DFT results

## orthorhombic Hf4InN2 (Cmcm)
r2SCAN results
magnetic moment: 0.00 μB per atom

## B2 ScPt
r²SCAN+rVV10 results
volume: 17.5 Å³ per atom
measured: volume = 17.45 Å³/atom (diffraction)

## Y5Re2O12 (C2/m)
r2SCAN results
density: 6.74 g/cm³
energy above competing phases: -15 meV/atom
cohesive energy: 6.86 eV/atom

## Pd2Zn (Pnma)
r2SCAN results
density: 10.73 g/cm³
energy above competing phases: -22 meV/atom
cohesive energy: 3.69 eV/atom
states at Fermi level: 0.23 per eV per atom

## orthorhombic MnNi5 (Cmmm), (1 3 1) face
RPBE results
adsorption energy of H by RPBE: -0.45 eV
adsorption energy of O by RPBE: -0.05 eV
adsorption energy of H less that of O by RPBE: -0.40 eV

## BaMg2Sb2 (P-3m1), (10-11) surface
r²SCAN+rVV10 results
semilocal electron affinity: 2.71 eV
semilocal ionisation energy: 3.86 eV

## Ba2Ag5Zn5 (Amm2), (001) surface
r²SCAN+rVV10 results
surface energy: 0.99 J/m²

## monoclinic Sr3IrO6 (P21/c)
r2SCAN results
formation energy: -2.29 eV per atom

## cubic PrAg2In (Fm-3m)
r2SCAN results
density: 8.66 g/cm³
energy above competing phases: -5 meV/atom
states at Fermi level: 0.32 per eV per atom

## orthorhombic TaNb2Ru3 (Pmma)
r2SCAN results
calculated band gap: 0.00 eV

## tetragonal ZrZnAl2 (P4/mmm), (1 0 0) face
r2SCAN results
surface energy: 1.81 J/m²

## LuRh3B (Pm-3m)
r²SCAN+rVV10 results
remark: the magnetic order is undecided
largest atomic moment: 0.14 μB
magnetisation: 0.07 T
size of the spin polarisation at Fermi level: 6 %
lead of parallel spins over the best other order: 2 meV per magnetic atom